Simulation summary

crystal, space group, case, method, result, measured
TiSrO3, "Amm2, orthorhombic", uniaxial strain ∥ [100]: +0.8%, r2SCAN, V/N 12.0 A^3/atom, unstrained TiSrO3 (Pm-3m): volume 11.91 Å³/atom (diffraction)
LaNbS4, Cm, at 0.5 GPa, PBE+D3(BJ), maximum first-shell bond length around niobium 2.570 angstrom; relative volume change -1.479 %, -